Calculated properties

L12 MnNi3 (space group Pm-3m) / MVS / net spin moment: 1.40 Bohr magnetons per atom [measured: saturation moment per atom = 1.02 μB (atomically ordered)]
GaGdO₃ (space group R3c) / r2SCANh / net spin moment: 1.40 Bohr magnetons per atom
CoCu₂InPd (space group P3m1) / PBEsol (remark: not the ground state) / net spin moment: 0.29 Bohr magnetons per atom
Co₂RuSn (space group Fm-3m) / LDA / net spin moment: 0.86 Bohr magnetons per atom
LiFeBr4 (space group I-4) / PBEsol+SOC / net spin moment: 0.83 Bohr magnetons per atom
CoTiNi2N (space group P4/mmm), on the lattice of CoPtNi2N / PBEsol (remark: doubtful) / net spin moment: 0.13 Bohr magnetons per atom
L12 FePd₃, +4.5% biaxial strain in the (110) plane / LDA / net spin moment: 1.04 Bohr magnetons per atom [measured: unstrained FePd3 (Pm-3m): saturation moment per atom = 1.147 μB (experimental moment per unit cell)]
BaCaFeO₅Sr (space group Imm2), at 2 GPa / r²SCAN (remark: doubtful) / net spin moment: 0.44 Bohr magnetons per atom
Fe₂RhTa (space group I4/mmm), on the lattice of CrFe2Rh / r²SCAN / net spin moment: 1.12 Bohr magnetons per atom
Fe₂Zn₃ (space group P-3m1) / HSE06 / net spin moment: 1.07 Bohr magnetons per atom
GdIr2Ga2 (space group I4/mmm) / WC / net spin moment: 1.42 Bohr magnetons per atom
EuIn₂Mg₆ (space group P4/mmm) / r²SCAN / net spin moment: 0.76 Bohr magnetons per atom
Ba₂O₉V₃ (space group P2₁), +0.75% uniaxial strain along [001] / r²SCAN / net spin moment: 0.07 Bohr magnetons per atom
Fe3PtNi2 (space group Cmmm) / r²SCAN / net spin moment: 1.76 Bohr magnetons per atom
Cu₂FeI₄ (space group I-42m) / HSE06 / net spin moment: 0.00 Bohr magnetons per atom
Au₃CuNi₆Zn₂ (space group C2/m) / LDA+SOC / net spin moment: 0.11 Bohr magnetons per atom
InPdTi (space group Cmcm), on the lattice of HfPdIn / HSE06 / net spin moment: 0.29 Bohr magnetons per atom
Cd₂ClI₅Mn (space group Cm), -1.5% uniaxial strain along [100] / r²SCAN / net spin moment: 0.56 Bohr magnetons per atom
Cs₃CuF₆ (space group P-1) / HSE06 / net spin moment: 0.20 Bohr magnetons per atom
antiperovskite Co₄N, +2.4% biaxial strain in the (001) plane, other dimensions held / PBEsol / net spin moment: 1.26 Bohr magnetons per atom
CaIrO₆Rh (space group P312) / HSE06 / net spin moment: 0.44 Bohr magnetons per atom
Li2CrOCl5 (space group Cm) / HSE06 / net spin moment: 0.11 Bohr magnetons per atom
TiCo2Ga (space group Fm-3m), +4.5% biaxial strain in the (001) plane / r2SCAN+SOC / net spin moment: 0.26 Bohr magnetons per atom [measured: unstrained TiCo2Ga (L2_1, Fm-3m): saturation moment per atom = 0.2 μB]
AsCdMn₂N (space group Cmcm) / r²SCAN (remark: doubtful: it relaxed to a cell whose proportions differ from the given one's by over 8%) / net spin moment: 0.00 Bohr magnetons per atom
FeInRh₂ (space group R-3m), -1% biaxial strain in the (0001) plane / mBEEF (remark: not the ground state) / net spin moment: 0.00 Bohr magnetons per atom
CaFeOS (space group Cmc21) / r2SCAN+rVV10 / net spin moment: 0.00 Bohr magnetons per atom
Hf2TiMnAl3 (space group P6mm) / HSE06 (remark: doubtful) / net spin moment: 0.31 Bohr magnetons per atom
MnPtF6 (space group R-3), +2% uniaxial strain along [11-20] / HSE06 / net spin moment: 0.00 Bohr magnetons per atom
Fe₂OsRuSi₄Sr₂ (space group C222) / r2SCAN+rVV10 (remark: not the ground state) / net spin moment: 0.43 Bohr magnetons per atom
AsFeO₄ (space group I4₁md) / PBEsol+SOC / net spin moment: 0.17 Bohr magnetons per atom
Ba2Er2O5 (space group C2/m) / MVS / net spin moment: 0.67 Bohr magnetons per atom
PtNi4 (space group I4/m), -4.5% uniaxial strain along [110], other dimensions held / HSE06 / net spin moment: 0.77 Bohr magnetons per atom